{"compound": "wurtzite GaN", "space_group": "P63mc", "system": "+2% biaxial strain in the (0001) plane, other dimensions held", "method": "PBEsol", "calculated band gap [eV]": 1.63, "measured": "unstrained GaN (P63mc): band gap 3.39 eV (300 K)"}
{"compound": "silver indium diselenide (AgInSe₂)", "space_group": "I4₁/amd", "method": "PBEsol", "calculated band gap [eV]": 0.00, "measured": "AgInSe2 (I-42d): band gap 1.22 eV (single crystal, 295 K, optical absorption edge)"}
{"compound": "boron nitride (BN)", "system": "2D sheet", "method": "PBE", "calculated band gap [eV]": 4.68}
{"compound": "Al₇Co₄Ir", "space_group": "Pmmm", "system": "-0.5% equibiaxial strain in (001)", "method": "PBE", "calculated band gap [eV]": 0.00}
{"compound": "S₅Te₃W₄", "space_group": "Cm", "method": "optB88-vdW", "calculated band gap [eV]": 0.68}
{"compound": "Al₃Ga₂P₃Sb₂", "space_group": "R3m", "method": "LDA", "calculated band gap [eV]": 0.00}
{"compound": "BiGaO3", "space_group": "R-3", "method": "HSE06@PBE", "calculated band gap [eV]": 4.12}
{"compound": "As₂In₆P₃Sb", "space_group": "P3m1", "system": "-1% equibiaxial strain in (0001)", "method": "PBE0", "calculated band gap [eV]": 0.42}
{"compound": "Cu₃Ni", "space_group": "I4/mmm", "system": "+2% [100] uniaxial strain, lateral dimensions fixed", "method": "WC", "calculated band gap [eV]": 0.00, "measured": "unstrained Cu0.75Ni0.25 (alloy, Fm-3m): band gap 0 eV (metallic, no gap)"}
{"compound": "gamma-tellurium(IV) oxide", "system": "-1.5% equibiaxial strain in (001)", "method": "HSE06@PBE", "calculated band gap [eV]": 4.09, "measured": "unstrained TeO2 (P41212): band gap 3.58 eV (powder, 295 K, diffuse reflectance)"}
{"compound": "aluminium antimonide (AlSb)", "method": "r²SCAN", "calculated band gap [eV]": 1.49, "measured": "band gap 1.6 eV (sphalerite, 298 K)"}
{"compound": "BiCaKO₆Zr", "space_group": "F4̄3m", "method": "PBEsol", "calculated band gap [eV]": 1.61}
{"compound": "titanium(IV) sulfide (TiS₂)", "space_group": "P3̄m1", "system": "(0001) in-plane biaxial strain of +2.4%, no out-of-plane cell relaxation", "method": "LDA (VWN)", "calculated band gap [eV]": 0.00, "measured": "TiS2 (P-3m1): band gap 0.3 eV (give or take 0.1, an indirect gap, at an unstated temperature, by angle-resolved photoemission, on a nearly stoichiometric sample)"}
{"compound": "titania (TiO₂)", "space_group": "Pbcn", "system": "lattice parameters set to SnO₂ values", "method": "r2SCAN0", "calculated band gap [eV]": 4.55, "measured": "unstrained TiO2 (phase not stated): band gap 3.2 eV"}
{"compound": "Cd4Hg2STe5", "space_group": "P3m1", "system": "+2% uniaxial strain along [0001], other dimensions held", "method": "PBE", "calculated band gap [eV]": 0.00}
{"compound": "cerussite (lead(II) carbonate)", "space_group": "Pnma", "method": "HSE06@PBE", "calculated band gap [eV]": 4.66, "measured": "band gap 4.4 eV"}